Simulation summary

## Hf3ZrS8 (space group C2/m), +1.5% biaxial strain in the (100) plane
PBE+D3(BJ) results
a-axis length: 23.70 Å
length of lattice vector b: 3.665 Å
c: 6.339 Å
mass per unit volume: 5.528 g cm⁻³
mean nearest-neighbour distance: 2.548 Å
smallest first-neighbour distance of sulfur: 2.543 Å

## NbWSe4, two-dimensional structure
PBEsol results
density of states N(E) averaged over approximately EF ± 0.2 eV: 0.591 states/eV per atom

## Zn2SeTe (space group Pm)
Stillinger-Weber (force field) results
remark: without LO-TO splitting
highest Γ-point phonon frequency: 319 cm-1

## Cd2SSe (space group P3m1), +3% biaxial strain in the (11-20) plane, other dimensions held
Stillinger-Weber (force field) results
strain energy: 19.64 meV/atom
mean in-plane normal stress in the tension-positive convention: 3.804 GPa

## BaSrZrTiO6 (space group #25), uniaxially strained by -1.6% along [001]
rigid-ion Morse (force field) results
atomic volume: 13.4 A^3/atom

## BaCrO2 (space group P4/mmm), on the lattice of SrCrO2
PBE results
magnetic moment per atom: 0.00 μB per atom

## Au2Ge (space group P63/mmc)
PET-OMAD-S (machine-learned potential) results
formation enthalpy: 0.07 eV per atom

## ZrO2 (space group P42/nmc)
PBE results
elastic stiffness coefficient c33: 208.0 GPa
elastic stiffness coefficient c44: 11.52 GPa
Poisson's ratio (Hill): 0.351
longitudinal wave velocity of the polycrystalline aggregate: 6.032 km/s
transverse sound velocity vt of the polycrystalline aggregate: 2.890 km/s
Debye temperature (elastic): 427.1 K
expt.: Poisson's ratio 0.31 (298 K, partially stabilised with 3 mol% Y2O3); ZrO2 (phase not stated): longitudinal speed of sound 7020 m/s (ceramic, sample density 5.70 g/cm3), transverse speed of sound 3660 m/s (ceramic, sample density 5.70 g/cm3)

## CsCl-type TiRu
PBEsol results
density of states N(E) averaged over approximately EF ± 0.2 eV: 0.263 states/eV per atom
average band velocity magnitude at EF: 6.906 10⁵ m/s
melting temperature: 2438 K
expt.: melting point 2130 °C (B2, congruent, approximate)

## NbSe2F (space group #38)
PBEsol results
atomic volume: 26.4 A^3/atom

## SiGe (space group #69)
PBE results
atomic volume: 23.2 A^3/atom

## NiAsSe3 (space group #12), -1.2% biaxial strain parallel to (001)
rev-vdW-DF2 results
density of states N(E) averaged over approximately EF ± 0.2 eV: 0.622 states/eV per atom
strain energy: 1.522 meV/atom
mean in-plane normal stress in the tension-positive convention: -0.841 GPa

## MnCuSb (space group #216)
optB86b-vdW results
remark: not the ground state
density of states N(E) averaged over approximately EF ± 0.2 eV: 0.521 states/eV per atom
average band velocity magnitude at EF: 5.376 10⁵ m/s
spin polarisation in the vicinity of the Fermi level: -33.84 %
max. atomic spin moment ms: 3.855 Bohr magnetons
expt.: ordered moment 3.95 μB (cubic half-Heusler, for Mn)

## CoNi2GeSi2 (space group Pm), +3% biaxial strain in the (001) plane, other dimensions held
PBEsol results
mean nearest-neighbour distance: 2.376 Å
smallest first-neighbour distance of germanium: 2.408 Å
longest Ge–neighbour distance in the first coordination sphere: 2.772 Å

## AuHg (space group #194)
PBE results
directionally averaged resistivity–mean free path product: 15.79 10⁻¹⁶ Ω m²
in-plane ρλ product: 14.43 10⁻¹⁶ Ω m²
ρλ figure of merit for c-axis transport: 19.44 10⁻¹⁶ Ω m²
Poisson's ratio (Hill): 0.421

## CoCuSi2 (space group Pmn21)
PBEsol results
formation enthalpy: -0.29 eV per atom

## FeCoAs2 (space group Pmn21)
PBEsol results
longest Fe–neighbour distance in the first coordination sphere: 2.884 Å

## Bi2IrMnO6 (space group #99)
MACE-MPA-0 (machine-learned potential) results
remark: doubtful: it relaxed to a cell whose proportions differ from the given one's by over 8%
lowest zone-center optical phonon frequency (negative if imaginary): -114.1 cm-1

## HfSn3S8 (space group #121)
PBEsol results
theoretical electronic band gap: 0.00 eV

## PrTiO3 (space group #167), -2% biaxial strain parallel to (0001)
PBE results
atomic volume: 11.9 A^3/atom

## Sr2BiTaO6 (space group #25)
revPBE results
lowest zone-center optical phonon frequency (negative if imaginary): -92.56 cm-1

## RuNiCuAl (space group #99), uniaxially strained by +1% along [001]
PBEsol results
remark: doubtful
mean lateral strain ε_lat: -0.409 %

## 14H-SiC (space group P3m1)
r²SCAN results
atomic volume: 10.3 A^3/atom
expt.: volume 10.35 Å³/atom (diffraction)

## HfVO4 (space group #31)
PBE results
density of states N(E) averaged over approximately EF ± 0.4 eV: 0.312 states/eV per atom
spin polarisation in the vicinity of the Fermi level: 96.93 %
max. atomic spin moment ms: 1.126 Bohr magnetons